r2SCAN+D3(BJ) gives Cl2 I1 In1 (C2/m, no. 12) a volume of 36.2 Å^3/atom.

SevenNet-0+D3(BJ) (machine-learned potential) gives GeO2 (I4/m) a min. optical phonon freq. at Γ (imag. as negative) of 123.9 cm^-1.

OFR2 predicts that AlB2-type MnB2 (P6/mmm) (+3.38% shear strain between [0001] and [11-20]) has a calculated bandgap of 0.00 eV. As measured, unstrained MnB2 (P6/mmm) has a band gap of 0 eV (a metal, no gap).

PBEsol gives AgAsSe (Pnma) a min. optical phonon freq. at Γ (imag. as negative) of 18.19 cm^-1.

r²SCAN predicts that In3PAs2 (Cmc21) has a directionally averaged hole effective mass (harmonic mean) of 0.096 mₑ.

rMS-RPBEl gives Cl6 Ir1 K1 Rb2 (I4/m, no. 87) a volume of 32.5 Å^3/atom.

PBEsol predicts that BaSrGa2Sn2 (P4mm) has a free-carrier plasma energy averaged over all directions of 3.708 eV, a free-carrier plasma energy in the ab plane of 4.326 eV, a Drude plasma frequency for light polarized along c of 1.957 eV, a ρ0λ averaged over transport directions of 21.41 10⁻¹⁶ Ω m², a product of resistivity and electron mean free path in the ab plane of 16.90 10⁻¹⁶ Ω m² and a ρλ product along [001] of 46.01 10⁻¹⁶ Ω m².

PBEsol gives KAlH2 (Cmcm) a Debye temperature (elastic) of 345.4 K.

HSE06 predicts that Cu1 Rh1 Te4 (P2/m, no. 10) (at a pressure of 2 GPa) has a calculated bandgap of 0.00 eV.

r²SCAN gives BaSrAgBi (F-43m) a volume of 34.9 Å^3/atom.

HSE06 predicts that Ge1 Os4 Si3 (R3, no. 146) has a bulk modulus K of 239 GPa.

SevenNet-0 (machine-learned potential) predicts that Ca1 F6 In1 Na1 (P3, no. 143) has an arithmetic mean of the Voigt and Reuss shear moduli of 35.91 GPa, an aggregate Young's modulus Y (VRH) of 94.03 GPa, an elastic stiffness c11 of 132.2 GPa, an elastic stiffness c12 of 54.43 GPa, an elastic stiffness c13 of 60.54 GPa and an elastic stiffness c33 of 123.0 GPa.

r²SCAN gives Be3 Mg1 N6 P2 (P1, no. 1) a vL (polycrystal) of 11.34 km/s, a shear sound speed (polycrystalline) of 6.859 km/s and a Debye temperature (elastic) of 1106 K.

r²SCAN gives Hf1 Ru1 Ti4 (P4/mmm, no. 123) a basal-plane ρe-ph at room temperature of 34.90 μΩ cm, a phonon-limited resistivity along the c axis at room temperature of 85.02 μΩ cm, an electron-phonon coupling constant λ of 0.716 and a mean free path le of conduction electrons at room temperature of 2.713 nm.

DD-r2SCANH gives Na4 P2 Ra1 (R-3m, no. 166) a calculated lowest direct bandgap of 1.823 eV.

PET-OMat-S (machine-learned potential) gives Al1 Au2 Ca1 (P63/mmc, no. 194) an elastic stiffness c44 of 33.37 GPa, a νH of 0.261, a vL (polycrystal) of 3.262 km/s, a shear sound speed (polycrystalline) of 1.856 km/s and a Debye temperature (elastic) of 221.8 K.

MS0 gives KCl (Cmcm) a volume of 38.8 Å^3/atom. When KCl (Fm-3m) is measured, the volume is 30.94 Å³/atom (diffraction).

r2SCAN+SOC predicts that Pb2 Se1 Sn2 Te3 (R3m, no. 160) (-0.5% (0001) biaxial strain) has a calculated lowest direct bandgap of 0.393 eV.

WC gives Cu1 Zn2 (P4/nmm, no. 129) (at the lattice parameters of Ag2Cu) a density of states within about 0.2 eV of the Fermi energy of 0.307 states/eV per atom.

r²SCAN gives antiperovskite La3InO (Pm-3m, no. 221) (at a pressure of 1 GPa) a density of states within about 0.2 eV of the Fermi energy of 0.579 states/eV per atom.

r²SCAN predicts that ZrMoN (P4/nmm) (-0.5% uniaxial strain along [110]) has a bulk resistivity at room temperature of 19.0 μΩ cm.

PBEsol gives SrPtH2 (R-3m) (remark: doubtful) an εs of 15.4.

MACE-MPA-0 (machine-learned potential) predicts that Ni3ZnSi2 (P6/mmm) has a min. optical phonon freq. at Γ (imag. as negative) of 85.14 cm^-1.

r²SCAN gives Cd3 Hg1 Mn2 Te6 (P3m1, no. 156) (remark: not the ground state) a min. optical phonon freq. at Γ (imag. as negative) of 16.75 cm^-1.